First-principles data

SCAN gives ordered Ca₀.₅Sr₀.₅TiO₃ (Amm2) a calculated band gap of 2.56 eV.

DFT (LDA) gives HfZrTi2Se8 (C222) (-2.25% biaxial strain in the (010) plane, other dimensions held) a calculated band gap of 0.00 eV.

rSCAN predicts that a sheet of CuCoSeTe has a calculated band gap of 0.00 eV.

DFT (PBE) gives a sheet of MoTe₂ (biaxial in-plane strain ε = +3%) a calculated band gap of 0.00 eV.

DFT (r2SCAN) predicts that Ga3InN4 (C2/m) has a calculated band gap of 1.16 eV. Measurements on Ga3InN4 (alloy, P63mc) find a band gap of 2.55 eV (film, 105 nm, 295 K, optical transmission).

rev-vdW-DF2 gives Ge₂Au₂Te₅ (P3̄m1) (ε_[11̄00] = -0.8%, uniaxial) a calculated band gap of 0.00 eV.

DFT (PBE) predicts that Pb₂CdTe₃ (P3̄m1) has a calculated band gap of 0.19 eV.

GLLB-SC predicts that GaAl₂P₃ (Imm2) has a calculated band gap of 2.73 eV.

r2SCAN+rVV10 predicts that NbMo₃S₈ (P6̄m2) has a calculated band gap of 0.00 eV.

HSE06@PBE gives ferroelectric LiTaO₃ (R3c) (ε_[112̄0] = +2%, uniaxial) a calculated band gap of 5.58 eV. Measurements on unstrained LiTaO3 (R3c) find a band gap of 4.7 eV.

revPBE+D3(BJ) predicts that Al₆N₃PAs₂ (Cm) (ε_[001] = -1.5%, uniaxial) has a calculated band gap of 0.26 eV.

optB88-vdW predicts that Hf2Zr3Ti3Si8 (Pmm2) (at 6 GPa) has a calculated band gap of 0.00 eV.

DFT (LDA) gives Pb₂SiC (R3m) a calculated band gap of 0.00 eV.

PBE+D3(BJ) predicts that NbWS₂Se₂ (P6̄m2) has a calculated band gap of 0.00 eV.

DFT (PBEsol) predicts that zinc-blende AlP (F4̄3m) (-0.5% isotropic strain within the (110) plane) has a calculated band gap of 1.39 eV. When unstrained AlP (F-43m) is measured, the band gap is 2.45 eV (300 K, indirect).

PBE+D3(BJ) gives BiIn₂SbTe₆ (R3m) (+1% isotropic strain within the (001) plane) (remark: doubtful: the gap is so narrow that the bands may be crossed or inverted) a calculated band gap of 0.05 eV.